Computed values

1. Ru0.367Ga0.633P (F-43m, cubic), random-alloy phase: r2SCAN cell volume per atom 19.3 Å³ per atom
2. WTe0.733Se1.267 (P63/mmc), random alloy: r²SCAN+rVV10 cell volume per atom 22.7 Å³ per atom
3. NdPdSn intermetallic (Pnma, orthorhombic): r2SCAN cell volume per atom 23.5 Å³ per atom
4. BiAsS3 (Pnma): r²SCAN+rVV10 cell volume per atom 23.5 Å³ per atom
5. Ba2Pd2Zn intermetallic (R-3m, rhombohedral): r²SCAN+rVV10 cell volume per atom 32.9 Å³ per atom
6. Zn0.629Cd0.371Se (F-43m, cubic), random-alloy phase: r²SCAN+rVV10 cell volume per atom 24.5 Å³ per atom
7. Sr3In2Bi4 intermetallic (C2/c, monoclinic): r²SCAN+rVV10 cell volume per atom 36.4 Å³ per atom
8. GdV0.75Ga0.25O3 (Pnma), random alloy: r²SCAN+U cell volume per atom 11.5 Å³ per atom
9. Ca0.25Y0.75Mo6S8 (R-3), random alloy: r2SCAN cell volume per atom 18.3 Å³ per atom
10. BaTi2As2O (P4/mmm, tetragonal): r2SCAN cell volume per atom 20.1 Å³ per atom
11. Y0.233Ca0.767Ge (Cmcm), random alloy: r2SCAN cell volume per atom 24.1 Å³ per atom
12. BaCu2SiSe4 (P3221, trigonal): r2SCAN cell volume per atom 24.2 Å³ per atom
13. Mo0.75Pt0.25S2 (R3m), random alloy: r²SCAN+rVV10 (remark: The cell didn't keep the structure that is given, since its atoms lie 0.32 Å (rms) from their sites, so its values are those of a distorted form) cell volume per atom 19.2 Å³ per atom
14. rubidium silver sulfide (RbAg3S2) (C2/m, monoclinic): r2SCAN cell volume per atom 23.2 Å³ per atom; vs experiment: volume 23.08 Å³/atom (diffraction)
15. Ti2InN0.75C0.25 (P63/mmc, hexagonal), random-alloy phase: r2SCAN cell volume per atom 14.5 Å³ per atom
16. lanthanum copper oxide (La2Cu2O5) (C2/c, monoclinic): r2SCAN cell volume per atom 12.9 Å³ per atom; vs experiment: La2Cu2O5 (Pbam): volume 12.44 Å³/atom (10 K, diffraction)